Calculated properties

NiCN2 (#166)
functional: r2SCAN
volume: 10 Å³/atom
lab value: NiCN2 (P63/mmc): volume = 9.98 Å³/atom (293 K, diffraction)

Li2MgSnS4 (#91)
functional: HSE06 with spin-orbit coupling
excess of the least direct gap over the band gap by HSE06 with spin-orbit coupling: 0.19 eV
narrowing of HSE06's band gap by spin-orbit coupling: 0.00 eV